{"formula": "tetragonal Co₈CrLaSi₄", "sg": "I4/mcm", "xc": "DFT-r2SCAN", "average volume per atom [Å³ per atom]": 12.5}
{"formula": "monoclinic Mo₂ZrO₆", "sg": "P2₁/c", "xc": "DFT-r2SCAN", "average volume per atom [Å³ per atom]": 11.3}
{"formula": "triclinic AlPO₄", "sg": "P-1", "xc": "DFT-r2SCAN", "average volume per atom [Å³ per atom]": 12.8, "measured": "AlPO4 (P3221): volume = 12.88 Å³/atom (298 K, diffraction)"}
{"formula": "orthorhombic Mg₄BAsSe₄", "sg": "Pca2₁", "xc": "r²SCAN+rVV10", "average volume per atom [Å³ per atom]": 19.6}
{"formula": "orthorhombic Rh₂ZnSiS₆", "sg": "Imma", "xc": "r²SCAN+rVV10", "average volume per atom [Å³ per atom]": 17.5}
{"formula": "BaAu2O2", "sg": "I41/amd", "xc": "DFT-r2SCAN", "average volume per atom [Å³ per atom]": 19.1}
{"formula": "cubic BaAs₂O₆", "sg": "Fd-3m", "xc": "DFT-r2SCAN", "average volume per atom [Å³ per atom]": 12.0}
{"formula": "Cu3As2", "sg": "C2/m", "xc": "r²SCAN+rVV10", "average volume per atom [Å³ per atom]": 15.9}
{"formula": "C42H22O2N6S8", "sg": "P-1", "xc": "HSE06+D3", "average volume per atom [Å³ per atom]": 10.9}
{"formula": "triclinic Nb₄Fe₂O₁₃", "sg": "P-1", "xc": "r²SCAN+U+rVV10", "average volume per atom [Å³ per atom]": 11.2}
{"formula": "tetragonal Fe₂MgSr", "sg": "I4/mmm", "xc": "DFT-r2SCAN", "average volume per atom [Å³ per atom]": 24.9}
{"formula": "orthorhombic MgAgLaSe₃", "sg": "Amm2", "xc": "r²SCAN+rVV10", "average volume per atom [Å³ per atom]": 24.6}
{"formula": "triclinic SnFe₄Se₃S₂", "sg": "P1", "xc": "r²SCAN+rVV10", "average volume per atom [Å³ per atom]": 22.2}
{"formula": "CeCoB4", "sg": "Cmmm", "xc": "DFT-r2SCAN", "average volume per atom [Å³ per atom]": 10.0}
{"formula": "hexagonal CoCu₂Se₃", "sg": "P6₃/mmc", "xc": "HSE06+D3", "average volume per atom [Å³ per atom]": 17.2}
{"formula": "hexagonal Zr₃O", "sg": "P6₂22", "xc": "DFT-PBEsol", "average volume per atom [Å³ per atom]": 17.4, "measured": "Zr3O (R-3c): volume = 17.83 Å³/atom (diffraction)"}